{"formula": "Mo2VHfN2", "sg": "Amm2, orthorhombic", "xc": "SCAN+rVV10", "density of states within about 0.2 eV of the Fermi energy [states/eV per atom]": 0.652}
{"formula": "Pd5Rh", "sg": "Cmmm, orthorhombic", "xc": "r2SCAN+SOC", "density of states within about 0.2 eV of the Fermi energy [states/eV per atom]": 1.923}
{"formula": "ordered Sc3Te0.5Se0.5", "sg": "Amm2, orthorhombic", "case": "under biaxial strain of +1% in the (001) plane", "xc": "HISS+SOC", "remark": "doubtful: the average over energy may be far from the value at the Fermi level itself, and can even change the other way", "density of states within about 0.2 eV of the Fermi energy [states/eV per atom]": 0.804}
{"formula": "IrMnO4", "sg": "P2/m, monoclinic", "case": "under biaxial strain of +1% in the (100) plane", "xc": "DFT-r2SCAN", "remark": "doubtful", "density of states within about 0.2 eV of the Fermi energy [states/eV per atom]": 0.320, "DOS spin polarization near E_F [%]": 79.72, "largest on-site spin moment [μ_B]": 2.873}
{"formula": "NbHf2Se2Te4", "sg": "P3m1, trigonal", "case": "+4.5% (0001) biaxial strain, out-of-plane dimension fixed", "xc": "revTPSS", "density of states within about 0.2 eV of the Fermi energy [states/eV per atom]": 0.427}
{"formula": "AlMn2B2 MAB phase", "sg": "Cmmm, orthorhombic", "case": "under biaxial strain of -1.2% in the (100) plane", "xc": "optPBE-vdW", "density of states within about 0.2 eV of the Fermi energy [states/eV per atom]": 0.525, "DOS spin polarization near E_F [%]": 8.63, "largest on-site spin moment [μ_B]": 0.262, "E_strained − E_unstrained [meV per atom]": 3.991, "mean in-plane stress (negative in compression) [GPa]": -5.801, "expt.": "unstrained AlMn2B2 (Cmmm): ordered moment 0.71 μB (for Mn, 1.6 K, neutron powder diffraction)"}
{"formula": "AuPd3Nb6", "sg": "Amm2, orthorhombic", "xc": "DFT-PBEsol", "remark": "doubtful", "density of states within about 0.2 eV of the Fermi energy [states/eV per atom]": 0.821}
{"formula": "Fe2CoGe", "sg": "P4/mmm", "xc": "optPBE-vdW", "density of states within about 0.2 eV of the Fermi energy [states/eV per atom]": 0.887, "Fermi velocity averaged over the Fermi surface [10⁵ m/s]": 1.911, "DOS spin polarization near E_F [%]": -68.16, "largest on-site spin moment [μ_B]": 2.291, "magnetocrystalline anisotropy energy (positive for an easy axis) [meV per atom]": 0.030, "magnetocrystalline anisotropy energy density (positive for an easy axis) [MJ/m³]": 0.397}
{"formula": "Co4FeNi5", "sg": "P4/mmm, tetragonal", "case": "at the lattice parameters of Mn5FeCo4", "xc": "WC", "density of states within about 0.2 eV of the Fermi energy [states/eV per atom]": 1.756, "DOS spin polarization near E_F [%]": -78.11, "largest on-site spin moment [μ_B]": 2.781}
{"formula": "IrNiRhRu", "sg": "Cmm2, orthorhombic", "xc": "DFT-HSE06", "density of states within about 0.2 eV of the Fermi energy [states/eV per atom]": 0.866, "Fermi velocity averaged over the Fermi surface [10⁵ m/s]": 5.738}
{"formula": "Mn3Si", "sg": "Fm-3m, cubic", "xc": "DFT-PBEsol", "remark": "doubtful", "density of states within about 0.2 eV of the Fermi energy [states/eV per atom]": 0.975, "Fermi velocity averaged over the Fermi surface [10⁵ m/s]": 1.823, "DOS spin polarization near E_F [%]": 74.69, "largest on-site spin moment [μ_B]": 2.190, "expt.": "ordered moment 1.7 μB (DO3, for Mn, B site, neutron diffraction)"}
{"formula": "Zn4Ag5V", "sg": "P4/mmm, tetragonal", "xc": "DFT-r2SCAN", "density of states within about 0.2 eV of the Fermi energy [states/eV per atom]": 0.349, "DOS spin polarization near E_F [%]": 8.33, "largest on-site spin moment [μ_B]": 2.030}
{"formula": "Pt7W", "sg": "Fm-3m, cubic", "xc": "rVV10", "density of states within about 0.2 eV of the Fermi energy [states/eV per atom]": 1.352}
{"formula": "rock-salt NpP", "xc": "PBEsol+SOC", "density of states within about 0.2 eV of the Fermi energy [states/eV per atom]": 2.656, "largest on-site spin moment [μ_B]": 2.848, "maximum absolute local orbital moment [μ_B]": 3.378, "expt.": "ordered moment 2.3 μB (NaCl type, for Np, larger of two moments in 3+3- structure)"}
{"formula": "Ni5Mn4", "sg": "I4/mmm, tetragonal", "xc": "DFT-HSE06", "remark": "not the ground state", "density of states within about 0.2 eV of the Fermi energy [states/eV per atom]": 0.301, "DOS spin polarization near E_F [%]": -37.37, "largest on-site spin moment [μ_B]": 4.037}
{"formula": "double perovskite MoFeBa2O6", "case": "under biaxial strain of -2.4% in the (110) plane", "xc": "DFT-PBEsol", "density of states within about 0.2 eV of the Fermi energy [states/eV per atom]": 0.178, "DOS spin polarization near E_F [%]": -98.78, "largest on-site spin moment [μ_B]": 3.677, "E_strained − E_unstrained [meV per atom]": 15.21, "mean in-plane stress (negative in compression) [GPa]": -7.907, "expt.": "MoFeBa2O6 (Fm-3m): ordered moment 4.1 μB (for Fe, give or take 0.1, at 10 K, by neutron diffraction, on a powder)"}
{"formula": "MoSeTe", "sg": "C2/m, monoclinic", "xc": "r2SCAN+rVV10", "density of states within about 0.2 eV of the Fermi energy [states/eV per atom]": 0.363, "Voigt–Reuss–Hill shear modulus [GPa]": 20.54, "isotropic Young's modulus in the Voigt–Reuss–Hill (VRH) scheme [GPa]": 52.43, "Poisson's ratio (Hill)": 0.276, "aggregate compressional wave velocity V_P [km/s]": 3.053, "transverse wave speed c_T in a polycrystalline solid [km/s]": 1.698}
{"formula": "Ge3Si3C4", "sg": "Imm2", "case": "+1.5% shear strain between [010] and [100]", "xc": "OFR2", "density of states within about 0.2 eV of the Fermi energy [states/eV per atom]": 0.126}
{"formula": "ordered Sn0.5Si2.5C", "sg": "Pmm2, orthorhombic", "case": "shear strain of +5.4% between the [010] and [100] directions", "xc": "vdW-DF-cx", "density of states within about 0.2 eV of the Fermi energy [states/eV per atom]": 0.293, "E_strained − E_unstrained [meV per atom]": 7.849, "shear stress σ_s [GPa]": 3.093}
{"formula": "BaNiO3", "sg": "Pm-3m", "xc": "AM05+U", "density of states within about 0.2 eV of the Fermi energy [states/eV per atom]": 0.518, "largest on-site spin moment [μ_B]": 1.280}
{"formula": "MoCr3Al2C2", "sg": "P3m1", "xc": "r2SCAN+SOC", "density of states within about 0.2 eV of the Fermi energy [states/eV per atom]": 0.675}
{"formula": "AgYHfMg", "sg": "P4mm, tetragonal", "xc": "DFT-PBEsol", "density of states within about 0.2 eV of the Fermi energy [states/eV per atom]": 1.030, "Fermi velocity averaged over the Fermi surface [10⁵ m/s]": 2.704}
{"formula": "SrPdCu4", "sg": "P-6m2", "xc": "vdW-DF-cx", "density of states within about 0.2 eV of the Fermi energy [states/eV per atom]": 0.279}
{"formula": "AlInPSb", "sg": "Pmmm, orthorhombic", "xc": "DFT-PBEsol", "density of states within about 0.2 eV of the Fermi energy [states/eV per atom]": 0.500}